## cubic Sn3CdS4 in P-43m, cubic
r2SCAN+rVV10 results
cell volume per atom: 31 Å3/atom

## rhombohedral CdAt2 in R-3m, rhombohedral
rVV10 results
cell volume per atom: 40 Å3/atom

## rhombohedral MgPb5Se6 in R32, rhombohedral
DFT-PBEsol results
cell volume per atom: 33 Å3/atom

## orthorhombic Ga5InN6 in Pmm2, orthorhombic
DFT-r2SCAN results
cell volume per atom: 12 Å3/atom

## CdZrCu4 in F-43m
mBEEF results
cell volume per atom: 14 Å3/atom

## orthorhombic ScRh4Al3 in Pmmm, orthorhombic
DFT-r2SCAN results
cell volume per atom: 14 Å3/atom

## trigonal Ta2Mo2CN3 in P3m1, trigonal, -1% [0001] uniaxial strain
DFT-r2SCAN results
cell volume per atom: 11 Å3/atom

## GeSnSTe in P4/mmm
SCAN results
cell volume per atom: 26 Å3/atom

## trigonal BaSrSc4O8 in P-31m, trigonal
DFT-r2SCAN results
cell volume per atom: 17 Å3/atom

## orthorhombic magnesium metagermanate in Pbca, orthorhombic, (001) in-plane biaxial strain of -2.25%
rigid-ion Morse (force field) results
cell volume per atom: 12 Å3/atom
measured: unstrained MgGeO3 (C2/c): volume = 10.88 Å³/atom (293 K, diffraction)

## tetragonal Ru3Co2 in I4/mmm, tetragonal, -2.4% [001] uniaxial strain
PET-OMat-S (machine-learned potential) results
cell volume per atom: 13 Å3/atom

## monoclinic C4Br2F6Te in C2/c, monoclinic
r2SCAN+D3(BJ) results
cell volume per atom: 18 Å3/atom